Calculated properties

Ba2Mn2Sb3Bi (Immm); DFT-PBE; longest Sb–X distance (X = first-shell neighbor) 3.200 Å
In2AlP3 (P3m1); DFT-PBE (remark: doubtful); static k value 12.9
ScInGa2O6 (Cm), (001) in-plane biaxial strain of +3%; DFT-PBEsol; longest O–X distance (X = first-shell neighbor) 2.246 Å; ε⊥ (normal to the (001) plane) -2.395 %
ordered W0.4Mo0.6 (C2/m), +1.5% [100] uniaxial strain; EAM (force field); V/N 15.9 Å^3/atom
Mo2SeS3, sheet, +0.8% biaxial strain in its plane; DFT-PBE; ionisation energy 5.71 eV
Ti3N2O3 (Cm), (010) in-plane biaxial strain of +1%; DFT-PBE; V/N 11.8 Å^3/atom
NiO (nickelous oxide) (F-43m); SevenNet-0 (machine-learned potential); V/N 13.1 Å^3/atom; vs experiment: NiO (Fm-3m): volume 9.08 Å³/atom (diffraction)
HfTaVC3 (C2/c); revTPSS (remark: doubtful: it includes the strain energy of another functional's geometry); E_form -0.75 eV atom⁻¹
ThB12 (thorium dodecaboride) (Fm-3m); DFT (LDA); V/N 8.1 Å^3/atom
Li2InAlTe4 (I-4); DFT-PBE; V/N 32.1 Å^3/atom
MgZnO2 (P3m1), +1% biaxial strain in the (0001) plane; rigid-ion Morse (force field); energy difference ΔE with respect to the unstrained lattice 1.051 meV per atom; average in-plane stress (tensile positive) 1.353 GPa
Sn4Si3C (P3m1); SevenNet-l3i5 (machine-learned potential); compression modulus 57 GPa
FeIrNi (Imm2); WC (remark: not the ground state; doubtful); electronic DOS in a window of about ±0.2 eV centered on the Fermi energy 1.213 states/eV per atom; mean magnitude of the group velocity on the Fermi surface 2.862 10⁵ m/s
tetragonal iron disilicide; DFT-PBEsol; V/N 12.2 Å^3/atom; vs experiment: volume 12.88 Å³/atom (diffraction)
Ga2PBr (R3m); PBE+D3(BJ); electron effective mass 0.40 m_e
YGa2BN4 (Pm); mBJ; hole effective mass (harmonic mean over directions) 1.237 m_e
ZnSiN2 (zinc silicon nitride) (R3m), 5 GPa; DFT-r2SCAN; volume strain εV -2.466 %
C15 GdPt2; DFT-r2SCAN; total magnetic moment per atom 0.00 Bohr magnetons per atom; vs experiment: saturation moment per atom 2.26 μB
Na2CdPb (F-43m); DFT (LDA); compression modulus 34 GPa
VS2O6 (P21/c); PBE+U; V/N 15.1 Å^3/atom
Zr3Ti4N7 (Immm), (100) in-plane biaxial strain of -1%; DFT-PBEsol; electronic DOS in a window of about ±0.4 eV centered on the Fermi energy 0.379 states/eV per atom
Ba2BiTaO6 (C2/m), (100) in-plane biaxial strain of -0.5%; PET-OMAD-S (machine-learned potential); V/N 15.5 Å^3/atom
GeSb2Te4, sheet, -0.5% uniaxial strain in its plane, at right angles to a shortest lattice vector; rSCAN (remark: doubtful); ionisation energy 4.71 eV
CdZn3S2Se2 (P3m1), uniaxial strain ∥ [1-100]: +2.4%, transverse dimensions constant; SevenNet-0+D3(BJ) (machine-learned potential); energy difference ΔE with respect to the unstrained lattice 3.583 meV per atom; uniaxial tensile stress (negative in compression) 2.092 GPa
MgCdZn2Se4 (Pm), (001)-plane biaxial strain: +1.6%, cell clamped out of plane; DFT-PBE; calculated Eg (direct) 1.018 eV
ordered Ga0.5Al0.5N (Cm); DFT-PBE; a 11.65 Å; length of lattice vector b 3.174 Å; cell length c 5.491 Å; theoretical density 4.624 g/cm^3; ⟨dNN⟩ 1.919 Å; interaxial angle β in the conventional cell 118.1 °
TaO2 (tantalum(IV) oxide) (I41/amd), using the TiO2 cell parameters; DFT-r2SCAN; ⟨dNN⟩ 1.899 Å; average nearest-neighbor distance at the 6-coordinate Ta site 2.016 Å
CsAlSiO4 (Pnc2); DFT-PBEsol; hole effective mass (harmonic mean over directions) 4.797 m_e; energy relative to the Pna21 ordering 86.88 meV per atom
ZrTa2Co3B5 (P63/mmc); DFT-PBE; maximum atom-resolved spin moment 0.000 μ_B
K6TiCrO7 (Pc); PBE+U; calculated lowest unoccupied minus highest occupied band energy on the Brillouin-zone sampling grid (can exceed the band gap, 0 if smaller than 0.1 eV) 2.32 eV
Ru2PtCoAl2 (P4mm); DFT-PBE; calculated bandgap energy 0.00 eV
ordered W0.5Mo0.5S2, atomically thin sheet; rev-vdW-DF2; EA 4.12 eV